Simulation summary

CuZn2InS4 in I-4 was studied in r2SCAN, where its D_calc equals 4.46 g/cm³, its energy above the convex hull of competing phases equals 4 meV atom⁻¹ and its cohesive energy (E_coh) equals 3.44 eV/atom.

double perovskite Sr₂CaIrO₆ was studied in r2SCAN, where its site magnetic moment (max.) equals 1.17 Bohr magnetons, its magnetization equals 0.00 T and its lowest energy among non-FM spin configurations, referenced to FM equals -42 meV per magnetic atom. When Sr2CaIrO6 (P21/c) is measured, the ordered moment is 1.33 μB (for Ir, by neutron diffraction).

Within r²SCAN+rVV10, ordered CdTe₀.₅Se₀.₅ in R3m is found to have a net magnetization of 0.0 Bohr magnetons per atom.

Hf5TaC4 in C2/m was studied in LDA, where its D_calc equals 13.48 g/cm³, its energy above the convex hull of competing phases equals 79 meV atom⁻¹ and its DOS at the Fermi level equals 0.58 per eV per atom.